Calculated properties

hexagonal W₄C₂SiGe [P6̄m2] by HSE06 -> DOS near EF (about ±0.2 eV) 0.398 states/eV per atom, G_VRH 90.61 GPa, Young's modulus E in the Hill approximation 244.3 GPa, elastic stiffness c11 370.0 GPa, elastic stiffness c12 187.3 GPa, elastic stiffness c13 229.2 GPa
monoclinic NaLi₃H₄Se₄ [C2] by PBEsol -> harmonic mean of the directional hole effective masses 0.906 m_0, G_VRH 5.73 GPa, Young's modulus E in the Hill approximation 15.33 GPa, maximum phonon frequency at Γ (simulation cell) 2264 1/cm, enthalpy of mixing ΔH_mix from the Cc end members LiHSe and NaHSe 6.705 meV atom⁻¹, ν_VRH 0.338
orthorhombic Cr₂Ir [Cmcm] by optB88-vdW -> DOS near EF (about ±0.2 eV) 1.242 states/eV per atom
rhombohedral HgCd₄Se₂Te₃ [R3m] by SevenNet-0 (machine-learned potential) -> incompressibility 36 GPa
Na4OCl2 [I4/mmm] by SevenNet-l3i5 (machine-learned potential) (remark: without LO-TO splitting) -> highest phonon wavenumber at q = 0 (without LO–TO splitting) 434 1/cm
RbNaPtC2 [P3m1] by AM05 -> cell volume per atom 23.4 Å³/atom
tetragonal CoRu₃Pd₄Si₄ [I4̄2m] by HSE12s -> calculated bandgap 0.00 eV
orthorhombic Cu₂SnTe₃ [Imm2], pressurized to 6 GPa by PET-OMat-S (machine-learned potential) -> cell volume per atom 26.5 Å³/atom
TaP4 [C2/c] by PBEsol -> calculated bandgap 0.00 eV
tetragonal HfIrCuSn [I4̄m2] by PET-OMAD-S (machine-learned potential) -> lowest zone-center optical phonon frequency (negative if imaginary) 72.35 1/cm
rhombohedral BaAg₂Al [R3̄m], constrained to the BaCu₂Al lattice by r2SCAN -> (ρλ)_ab 10.14 10⁻¹⁶ Ω m², ρ0 × λ (∥ c) 37.88 10⁻¹⁶ Ω m²
Ga6N2P3As [P3m1] by LDA -> cell volume per atom 17.1 Å³/atom
2H delafossite YCuO₂, (101̄0)-plane biaxial strain: +1.6% by r2SCAN -> lattice parameter c 11.55 Å, ρ 4.901 g/cc, average nearest-neighbor distance 1.947 Å, min. Y–1NN distance 2.281 Å, maximum first-shell bond length around yttrium 2.304 Å, out-of-plane strain normal to (101̄0) -1.346 %; vs experiment: unstrained YCuO2 (P63/mmc): a = 3.522, c = 11.42 Å (powder)
MoVSe4 [P-6m2] by B3LYP -> total magnetic moment per atom 0.17 μB/atom
trigonal LiRhS₂ [P3̄m1] by PBEsol (remark: without LO-TO splitting) -> highest phonon wavenumber at q = 0 (without LO–TO splitting) 331 1/cm
monoclinic Ti₂Ru₂C₃ [C2/m] by MACE-MPA-0 (machine-learned potential) (remark: without LO-TO splitting) -> highest phonon wavenumber at q = 0 (without LO–TO splitting) 595 1/cm
tetragonal ScAgSe₂ [P4̄2₁m] by TM -> cell volume per atom 21.2 Å³/atom
trigonal In₂Al₂PSb₃ [P3m1] by r2SCAN (remark: without LO-TO splitting) -> highest phonon wavenumber at q = 0 (without LO–TO splitting) 410 1/cm
tetragonal SrAuO₂ [P4/mmm] by r2SCAN -> elastic stiffness c33 134.8 GPa, elastic stiffness c44 25.31 GPa, ν_VRH 0.308, polycrystalline longitudinal elastic wave velocity vl 4.520 km/s, polycrystalline transverse sound velocity 2.383 km/s, Debye temperature (elastic) 320.4 K
rhombohedral Rh₂PtCuAl₄ [R3̄m] by HISS -> elastic stiffness c33 353.3 GPa, elastic stiffness c44 64.88 GPa, ν_VRH 0.320, polycrystalline longitudinal elastic wave velocity vl 5.834 km/s, polycrystalline transverse sound velocity 3.001 km/s, Debye temperature (elastic) 422.6 K
monoclinic KNaYScTe₄ [P2/m] by HSE06 -> calculated direct gap Eg,dir 1.748 eV
trigonal HfZr₂C₃ [P3m1], (0001)-plane biaxial strain: -0.8% by HSE06 -> cell volume per atom 16.0 Å³/atom
monoclinic Ca₂AuIn₃ [Cm] by PBEsol -> enthalpy of formation -0.57 eV/atom
TaIrGe [F-43m] by RPA@r²SCAN -> enthalpy of formation -0.63 eV/atom
rhombohedral Ba₂SeTe [R3̄m] by PBEsol (remark: without LO-TO splitting) -> highest phonon wavenumber at q = 0 (without LO–TO splitting) 120 1/cm
Zn2SSe [I-42d] by evGW0@PBEsol -> calculated bandgap 2.90 eV
cubic Li₂CuSb [F4̄3m] by LDA -> calculated bandgap 0.51 eV
tetragonal Ru₂GeSn [P4/mmm] by HSE06 -> incompressibility 221 GPa
trigonal YScGaN₃ [P3m1], uniaxial [11̄00] strain of +1.5% by PET-OMat-S (machine-learned potential) -> E_strain -0.212 meV atom⁻¹, axial stress under uniaxial loading (tensile positive) -0.740 GPa
tetragonal LaCo₂B₂ [I4/mmm] by PBEsol -> ρ0 × λ (∥ c) 10.78 10⁻¹⁶ Ω m²
TaGe2 [P6222], +0.75% shear strain between [0001] and [1-100] by HSE06 -> DOS near EF (about ±0.2 eV) 0.308 states/eV per atom, E_strain 0.325 meV atom⁻¹, shear stress τ 0.867 GPa
tetragonal MoRuHg [I4mm] by PET-OMAD-S (machine-learned potential) -> elastic stiffness c44 82.91 GPa, ν_VRH 0.323, polycrystalline longitudinal elastic wave velocity vl 4.379 km/s, polycrystalline transverse sound velocity 2.240 km/s, Debye temperature (elastic) 295.5 K